theta-Al2O3(100), film thickness 11.5 Å by HSEsol -> calculated direct gap E_g,dir 6.289 eV; vs experimental value: bulk Al2O3 (α, R-3c): band gap 8.8 eV (300 K)
Ru2GeSi in P4/mmm, (110) surface, 8.3 Å film by PBE -> electronic DOS in a window of about ±0.2 eV centered on the Fermi energy 0.457 states/eV per atom
trigonal AuCuSn2 in P3m1, No. 156, Ag_Cu defect (site 3 of 3), substitution level 1/9 by PBEsol -> electronic DOS in a window of about ±0.4 eV centered on the Fermi energy 0.328 states/eV per atom
orthorhombic Ti2PtNiSi2 in Pmn21, No. 31, Vac_Pt⁰ defect, 24 atoms/cell by SCAN -> electronic DOS in a window of about ±0.4 eV centered on the Fermi energy 0.525 states/eV per atom
orthorhombic TiCoSi in Pnma, No. 62 by PBEsol -> unit-cell parameter a 6.056 angstrom, lattice parameter b 3.675 angstrom, lattice parameter c 6.812 angstrom, density 5.910 g cm⁻³, average nearest-neighbor distance 2.369 angstrom, min. internuclear distance 2.260 angstrom; vs experimental value: a = 6.1 Å (powder, Guinier X-ray diffraction, on the paper's own axes)
high-temperature clinoenstatite (MgSiO3) in C2/c, (001) surface, 7.4 Å film by rigid-ion Morse (force field) -> surface energy γ 1.62 J m-2
trigonal ordered Ga0.5Al0.5N in P3m1, No. 156, N_i⁰ defect, 48 atoms/cell by AM05 -> calculated largest E_g near the Fermi energy 1.641 eV, calculated HOMO-LUMO gap 0.000 eV
rock-salt BaSe(001), film thickness 13.3 Å by r²SCAN -> E_vac − E_VBM 4.43 eV; vs experimental value: BaSe (cubic, Fm-3m): ionisation energy 4.7 eV (298 K, photoelectric threshold)
RhIrO4 in Cmmm, neutral N interstitial, 24-atom cell, from the pure elements by SevenNet-0 (machine-learned potential) -> energy of formation 3.47 eV
monoclinic Ni3Al4 in C2/m, No. 12 by EAM (force field) -> mean atomic volume 13.9 A^3/atom
trigonal FeCo2(0001) in P-3m1, No. 164, film thickness 12.3 Å by PET-OMat-S (machine-learned potential) -> surface energy γ 2.12 J m-2
tetragonal NbNiAl2(100) in I-4m2, No. 119, film thickness 3.8 Å by r²SCAN (remark: doubtful) -> electronic DOS in a window of about ±0.2 eV centered on the Fermi energy 0.465 states/eV per atom